orthorhombic PtMo (Pmma), +1% uniaxial strain along [001], other dimensions held by PBEsol → mean density of states in a window of roughly ±0.2 eV centred on E<sub>F</sub> 0.732 states/eV per atom, average Fermi velocity 3.731 10⁵ m/s, total energy per atom referenced to zero strain 2.341 meV/atom, stress along the uniaxial loading direction (positive for tension) 5.049 GPa
MnFeInGa (Pmmm) by r2SCAN → mean density of states in a window of roughly ±0.2 eV centred on E<sub>F</sub> 0.372 states/eV per atom, average Fermi velocity 6.382 10⁵ m/s, spin polarisation in the vicinity of the Fermi level -11.32 %, largest local spin magnetic moment μ<sub>spin</sub> 3.681 μ_B
trigonal SnPb<sub>2</sub>STe<sub>2</sub> (P3m1) by PET-OMat-S (machine-learned potential) → formation energy per atom -0.40 eV/atom
tetragonal AgScCa<sub>2</sub>O<sub>4</sub> (P4/mmm) by PBEsol (remark: without LO-TO splitting) → highest phonon wavenumber at q = 0 (without LO–TO splitting) 729 cm⁻¹
hexagonal AlTaMoC (P-6m2) by MACE-MPA-0 (machine-learned potential) → second-order elastic constant C<sub>44</sub> 110.8 GPa, Voigt-Reuss-Hill Poisson ratio ν<sub>VRH</sub> 0.274, v<sub>L</sub> (polycrystal) 5.775 km s⁻¹, transverse acoustic velocity v<sub>T</sub> in polycrystalline form 3.223 km s⁻¹, Debye characteristic temperature from elastic data 445.0 K
monoclinic HgCu<sub>2</sub>GeTe<sub>2</sub>SSe (Cm), -1.2% uniaxial strain along [001] by r2SCAN → average volume per atom 24.9 Å^3/atom
NiAs-type NbS (P63/mmc), +2% uniaxial strain along [1-100] by LDA → mean density of states in a window of roughly ±0.2 eV centred on E<sub>F</sub> 0.622 states/eV per atom, average Fermi velocity 5.333 10⁵ m/s, total energy per atom referenced to zero strain 3.415 meV/atom, stress along the uniaxial loading direction (positive for tension) 3.726 GPa
orthorhombic Zn<sub>2</sub>CdMgS<sub>4</sub> (Amm2) by PET-OMAD-S (machine-learned potential) (remark: without LO-TO splitting) → highest phonon wavenumber at q = 0 (without LO–TO splitting) 363 cm⁻¹
orthorhombic ordered Cs<sub>0.5</sub>Na<sub>0.5</sub>C (Pmmn) by HSE06+BSE → binding energy of the lowest Q = 0 exciton 1.333 eV, energy of the lowest optically active exciton 4.201 eV, BSE refractive index at 589 nm 1.898
TiZnBi (I4/mmm) by HSE06 → bulk modulus B 74 GPa
K4SeSO6 (P3m1) by PBEsol → average volume per atom 18.4 Å^3/atom
tetragonal HgTe (P4<sub>2</sub>/mnm) by SCAN+rVV10 → formation energy per atom -0.09 eV/atom [lab value: HgTe (F-43m): formation enthalpy = -33.9 kJ/mol, or -0.176 eV/atom (298 K)]
Ti3Rh (Cmcm) by r2SCAN → bulk resistivity at room temperature 44.1 uOhm cm
PdCu2 (C2/m), at 8 GPa by r2SCAN (remark: without LO-TO splitting) → highest phonon wavenumber at q = 0 (without LO–TO splitting) 268 cm⁻¹
tetragonal CuNa<sub>4</sub>CsO<sub>2</sub>Se (P4/mmm) by PBEsol → CBM effective mass 0.59 m_e
SrAg5 (P6/mmm), -1.5% biaxial strain in the (11-20) plane by HSE06 → softest optical mode frequency at q = 0 (negative if unstable) 51.31 cm⁻¹
cubic Rh<sub>3</sub>RuSr<sub>8</sub> (Pm-3m) by HSE06 → calculated VBM–CBM gap 0.00 eV
trigonal Mn<sub>2</sub>CaAs<sub>2</sub> (P-3m1) by HSE06 (remark: not the ground state) → softest optical mode frequency at q = 0 (negative if unstable) 94.27 cm⁻¹
trigonal Sn<sub>2</sub>Pt<sub>3</sub>Ti<sub>3</sub>Si (P3m1) by PBEsol → bulk modulus B 159 GPa
tetragonal Zn<sub>2</sub>Hg<sub>2</sub>BeSe<sub>5</sub> (I-4m2) by PBEsol → harmonic mean of the directional hole effective masses 0.108 m_e, Voigt–Reuss–Hill shear modulus 23.57 GPa, Young's modulus (Voigt–Reuss–Hill average) 62.69 GPa, second-order elastic constant C<sub>11</sub> 96.40 GPa, second-order elastic constant C<sub>12</sub> 32.81 GPa
monoclinic ordered Ga<sub>0.5</sub>Al<sub>0.5</sub>As (P2<sub>1</sub>/m) by r2SCAN (remark: without LO-TO splitting) → highest phonon wavenumber at q = 0 (without LO–TO splitting) 363 cm⁻¹
AlBP2 (P3m1), at 3 GPa by HSE06 → calculated minimum direct band gap 2.233 eV
Sc2TiN2 (Immm) by r2SCAN → bulk resistivity at room temperature 30.5 uOhm cm
monoclinic Sn<sub>3</sub>S<sub>4</sub>Se<sub>2</sub> (C2/m), -4.5% uniaxial strain along [010] by rVV10 → average volume per atom 24.4 Å^3/atom
triclinic Hg<sub>2</sub>Cd<sub>4</sub>S<sub>4</sub>TeSe (P1) by TPSS → CBM effective mass 0.06 m_e
NaGaO2 (I-42d), -2% biaxial strain in the (100) plane by HSE06 → calculated VBM–CBM gap 4.57 eV
orthorhombic CuLuSrS<sub>3</sub> (Cmcm) by HSE06 → maximum phonon frequency at Γ (simulation cell) 301.1 cm⁻¹
orthorhombic NiNb<sub>5</sub> (Cmmm) by PET-MAD-S 1.6 (machine-learned potential) → average volume per atom 16.8 Å^3/atom [lab value: NiNb5 (Fd-3m): volume = 16.44 Å³/atom (diffraction)]
hexagonal Al<sub>3</sub>NiIr<sub>2</sub>Ti<sub>3</sub> (P-62m), +1.5% biaxial strain in the (0001) plane by MACE-MPA-0 (machine-learned potential) → average volume per atom 15.0 Å^3/atom
PtTe (R-3m), +0.8% biaxial strain in the (0001) plane by optB88-vdW → average volume per atom 24.7 Å^3/atom [lab value: unstrained PtTe (R-3m): volume = 22.65 Å³/atom (diffraction)]
trigonal Bi<sub>2</sub>Ba<sub>3</sub> (P-3m1) by PBEsol → formation energy per atom -0.95 eV/atom
trigonal AgYS<sub>2</sub> (P3m1) by PBEsol → bulk modulus B 73 GPa